{"formula": "β-N4Si3", "case": "+2.25% shear strain between [0001] and [11-20]", "xc": "HSE06", "calculated minimum direct band gap [eV]": 6.025, "strain-induced change in total energy [meV atom⁻¹]": 1.781, "τ_shear [GPa]": 2.446, "experiment": "unstrained N4Si3 (γ, spinel, Fd-3m): band gap 5.05 eV (direct)"}
{"formula": "rhombohedral Cu3GaTi2", "sg": "No. 166", "xc": "r2SCAN+D3(BJ)-ATM", "E_f [eV atom⁻¹]": -0.3}
{"formula": "monoclinic BrGaSe", "sg": "No. 11", "xc": "r2SCAN+D3(BJ)", "remark": "without LO-TO splitting", "highest-frequency Γ mode without LO–TO splitting [cm⁻¹]": 331}
{"formula": "ScO2", "sg": "C2/m", "case": "+1.5% uniaxial strain along [100]", "xc": "HSE06", "first-shell O bond distance (max.) [Å]": 2.135, "mean ε_trans [%]": -0.492}
{"formula": "NbNi2", "sg": "Cmcm", "xc": "PBEsol", "remark": "without LO-TO splitting", "highest-frequency Γ mode without LO–TO splitting [cm⁻¹]": 245}
{"formula": "orthorhombic O2SrZn", "sg": "No. 63", "xc": "rigid-ion Morse (force field)", "volume per atom [Å3/atom]": 14, "experiment": "O2SrZn (Pnma): volume 13.90 Å³/atom (diffraction)"}
{"formula": "tetragonal O4PbZr", "sg": "No. 119", "xc": "PBEsol", "bulk elastic modulus [GPa]": 150}
{"formula": "zinc-blende Sn0.5Ge0.5", "case": "+3% biaxial strain in the (001) plane", "xc": "LDA", "mean density of states in a window of roughly ±0.2 eV centred on E_F [states/eV per atom]": 0.070, "strain-induced change in total energy [meV atom⁻¹]": 12.12, "average in-plane normal stress (+ tensile, − compressive) [GPa]": 2.329}
{"formula": "cubic Cl6Cs2LiTl", "sg": "No. 225", "xc": "HSEsol+SOC", "calculated minimum direct band gap [eV]": 2.749}
{"formula": "tetragonal MoTaTiW", "sg": "No. 99", "xc": "r2SCAN", "ρ_ab (phonon-limited, 300 K) [uOhm cm]": 17.00, "ρ_ph(300 K) along c [uOhm cm]": 17.75, "electron-phonon coupling parameter": 0.918, "300 K electron mean free path [nm]": 3.584}
{"formula": "trigonal Ba2MnSe6Ti", "sg": "No. 164", "case": "+2.25% biaxial strain in the (0001) plane", "xc": "r2SCAN", "remark": "not the ground state", "mean density of states in a window of roughly ±0.2 eV centred on E_F [states/eV per atom]": 0.188, "spin polarization near E_F [%]": 28.19, "highest spin magnetic moment among all atomic sites [Bohr magnetons]": 3.278, "strain-induced change in total energy [meV atom⁻¹]": 7.141, "average in-plane normal stress (+ tensile, − compressive) [GPa]": 1.872}
{"formula": "orthorhombic CN2Nb2W", "sg": "No. 38", "case": "+4.5% shear strain between [010] and [001]", "xc": "rev-vdW-DF2", "mean density of states in a window of roughly ±0.2 eV centred on E_F [states/eV per atom]": 0.173}
{"formula": "monoclinic MoNi2", "sg": "No. 15", "xc": "MACE-MPA-0 (machine-learned potential)", "E_f [eV atom⁻¹]": 0.0}
{"formula": "trigonal HfPt2Sc2", "sg": "No. 164", "xc": "PET-MAD-S 1.6 (machine-learned potential)", "lowest zone-center optical phonon frequency (negative if imaginary) [cm⁻¹]": 105.2}
{"formula": "hexagonal CsTe2Y", "sg": "No. 194", "xc": "PBEsol", "electron band mass [m_0]": 0.44}
{"formula": "RhGaS", "sg": "Pmn21", "case": "+2% uniaxial strain along [010], other dimensions held", "xc": "HSE06", "remark": "without LO-TO splitting", "highest-frequency Γ mode without LO–TO splitting [cm⁻¹]": 410}